Computed values

According to LDA, ordered ZnS0.5Te0.5 in P3m1 (ε_biax = -0.75% in the (11-20) plane) has a minimum optical phonon frequency ω_min at the Γ point (imaginary modes negative) of 45.46 cm-1.

According to PBE, Cr3Pb in Pm-3n (remark: doubtful) has an average DOS within approximately ±0.2 eV of the Fermi level of 1.059 states/eV per atom.

At the HSE06 level, a sheet of ordered PdSe0.5Te0.5 (in the Ni2SeTe lattice) (remark: doubtful: this k-mesh is coarse for a metal) shows a workfunction of 5.5 eV.

At the PBE+SOC level, B2 AuZn in Pm-3m shows an average DOS within approximately ±0.2 eV of the Fermi level of 0.236 states/eV per atom and a Fermi-surface average of vF of 14.28 10⁵ m/s.

At the PBEsol level, MoO9W2 in P-3m1 (ε_biax = +0.75% in the (0001) plane) shows an εzz (z normal to the (0001) plane) of -0.871 %.

At the PBE level, Al5CuNbW in P4/mmm shows a volume of 15 A^3/atom.

According to PBE, GeNiPdSi in Pmn2_1 has an average DOS within approximately ±0.2 eV of the Fermi level of 0.325 states/eV per atom.

At the GFN1-xTB (tight binding) level, GeSi5 in P3m1 shows a volume of 22 A^3/atom.

At the PBE level, GeNiPt in Pm shows a formation enthalpy of -0.3 eV atom⁻¹.

At the PET-OMat-S (machine-learned potential) level, CuCrS2 in R3m (+1% biaxial strain in the (0001) plane) shows a volume of 17 A^3/atom. In experiments on unstrained CuCrS2 (R3m), the volume is 16.35 Å³/atom (300 K, diffraction).

According to AM05, GaPt7 in Fm-3m has a formation enthalpy of -0.2 eV atom⁻¹.

According to PBE, ordered Hf0.6Zr0.4N in R-3m (ε_biax = +1% in the (0001) plane) has an εzz (z normal to the (0001) plane) of -0.875 %.